Formula & Space group & experiment & Functional & Remark & Result \\
\hline
Na3AlAs2 & Ibam & - & DFT (PBEsol) & - & energy of formation -0.5 eV/atom \\
ScRhGaAl4 & P4/mmm & - & DFT (LDA) & - & volume 16 Å³/atom \\
LaTaN$_{2}$O & Ima2, no. 46 & - & SevenNet-0 (machine-learned potential) & doubtful & shear modulus (Hill average) 75.57 GPa; Young's modulus (Hill average) 200.7 GPa; Poisson's ratio (Hill average) 0.328; longitudinal speed of sound in a polycrystal 5.718 km/s; transverse speed of sound in a polycrystal 2.894 km/s; elastic Debye temperature 406.7 K \\
Rb2CaZnF6 & Fm-3m & - & PET-MAD-S 1.6 (machine-learned potential) & - & longitudinal speed of sound in a polycrystal 5.093 km/s; transverse speed of sound in a polycrystal 2.763 km/s; elastic Debye temperature 367.6 K \\
TaPd$_{3}$ intermetallic & Fmmm, no. 69 & TaPd3 (I4/mmm): volume = 15.01 Å³/atom (diffraction) & hybrid DFT (HSE06) & - & volume 15 Å³/atom \\
Rh$_{3}$Cu intermetallic & P4/mmm, no. 123 & - & DFT (PBEsol) & - & bulk modulus 253 GPa \\
ordered RhZn$_{0.5}$Mg$_{0.5}$ & P4/mmm, no. 123 & - & DFT (LDA) & - & volume 14 Å³/atom \\
NbAg$_{3}$ intermetallic & P4/nmm, no. 129 & - & DFT (r2SCAN) & - & energy of formation 0.2 eV/atom \\